DFT results

| compound | symmetry | system | measured | method | remark | result |
|---|---|---|---|---|---|---|
| ZrTiS4 | P-4m2, No. 115 | - | - | GGA-PBEsol | - | a-axis length 4.269 angstrom; c-axis lattice parameter 6.179 angstrom; theoretical density 3.942 g/cm^3; nearest-neighbor distance averaged over all atoms 2.472 angstrom; shortest bond length from Ti to its first coordination sphere 2.439 angstrom; maximum distance from Ti to its first-shell neighbors 2.439 angstrom |
| CoAuIn2 | Cmmm, No. 65 | - | - | GGA-PBE | - | formation energy 0.01 eV/atom |
| fluorite-type Al2Cu | - | 10 GPa | Al2Cu (I4/mcm) at ambient pressure: volume 14.96 Å³/atom (diffraction) | PBE+D3 | - | mean atomic volume 14.4 Å3/atom |
| Sr2ZrCAs4 | C2/m, No. 12 | - | - | r²SCAN | doubtful: it includes the strain energy of another functional's geometry | formation energy -0.19 eV/atom |
| BeSnCTe | I212121, No. 24 | - | - | LDA | doubtful: it includes the strain energy of another functional's geometry | formation energy 0.51 eV/atom |
| TiSi | Cmmm, No. 65 | - | - | GGA-PBE | - | mean atomic volume 14.6 Å3/atom |
| Al2TeSe | R3m, No. 160 | - | - | PBE+D3(BJ) | - | theoretical density 3.952 g/cm^3; nearest-neighbor distance averaged over all atoms 2.548 angstrom; a-axis length 3.902 angstrom; c-axis lattice parameter 49.81 angstrom; mean distance between the aluminum site and the 4 closest atoms 2.565 angstrom |
| YSc2In2N5 | Cm, No. 8 | +2% biaxial strain in (001), no Poisson relaxation | - | SevenNet-0 (machine-learned potential) | - | strain energy per atom 11.53 meV per atom; average in-plane stress (σxx + σyy)/2 (tensile > 0) 6.916 GPa |
| As4Se3S3 | - | two-dimensional crystal, uniaxial strain εxx = -1%, x ∥ shortest lattice vector | - | GGA-PBE | - | strain energy per atom 0.239 meV per atom; σ2D (uniaxial, tensile positive) -0.049 N/m |
| Ba3Si2 | P43212 | - | - | PBE+D3(BJ) | - | mean atomic volume 32.8 Å3/atom |
| PbC | P-6m2, No. 187 | - | - | LDA | - | theoretical density 11.16 g/cm^3; nearest-neighbor distance averaged over all atoms 2.544 angstrom; a-axis length 3.448 angstrom; c-axis lattice parameter 3.168 angstrom; closest interatomic contact involving lead 2.544 angstrom |
| TiNb3Ru4 | P4/mmm, No. 123 | - | - | AM05 | - | electronic density of states near the Fermi level (within about 0.2 eV) 1.130 states/eV per atom |
| Hf3Nb3C4 | P3m1, No. 156 | 16 GPa | - | r²SCAN | - | mean atomic volume 13.1 Å3/atom |
| TiO2(B) | C2/m, No. 12 | - | TiO2 (anatase, I41/amd): smallest direct gap 3.5 eV | r²SCAN | - | calculated lowest direct bandgap 3.393 eV |
| WHfS3Te | P-6m2, No. 187 | - | - | PBE+D3(BJ) | - | mean atomic volume 20.3 Å3/atom |
| MoGeO4 | Cmmm, No. 65 | - | - | SevenNet-0 (machine-learned potential) | doubtful: it relaxed to a cell whose proportions differ from the given one's by over 8% | G_VRH 62.82 GPa; Young's modulus E in the Hill approximation 170.9 GPa; Poisson's ratio (Hill) 0.360; polycrystalline longitudinal sound velocity 6.989 km/s; transverse wave speed cT in a polycrystalline solid 3.267 km/s; Debye temperature ΘD from the average sound velocity 493.4 K |
| FeNiF4 | Cmmm, No. 65 | - | - | LDA+U | doubtful: the cell isn't fully relaxed | mean atomic volume 10.8 Å3/atom |
| HfO2 | P42/mnm | on the lattice of RuO2 | unstrained HfO2 (amorphous): band gap 5.7 eV (electron energy loss spectroscopy) | HSE | - | calculated E_gap 6.28 eV |
| Ca2SeTe | R-3m | -3% biaxial strain in the (10-10) plane, other dimensions held | - | HSE06@PBE | - | calculated lowest direct bandgap 3.235 eV |
| Eu3PtPd6B2 | R-3m | - | - | PBE+U | - | magnetic moment per atom 1.76 Bohr magnetons per atom |
| SiC7 | P-43m | +2.4% biaxial strain in the (001) plane, other dimensions held | - | GGA-PBEsol | - | lowest optical-branch frequency at the BZ center (negative for an imaginary mode) 514.1 1/cm |
| ScAg2In | Fm-3m | - | - | revTPSS | - | formation energy -0.35 eV/atom |
| MnAu2Al | Fm-3m | - | - | GGA-PBEsol | - | lowest optical-branch frequency at the BZ center (negative for an imaginary mode) 85.92 1/cm |
| HfZrNb2N4 | P2/m, No. 10 | - | - | GGA-PBEsol | - | electronic density of states near the Fermi level (within about 0.2 eV) 0.347 states/eV per atom |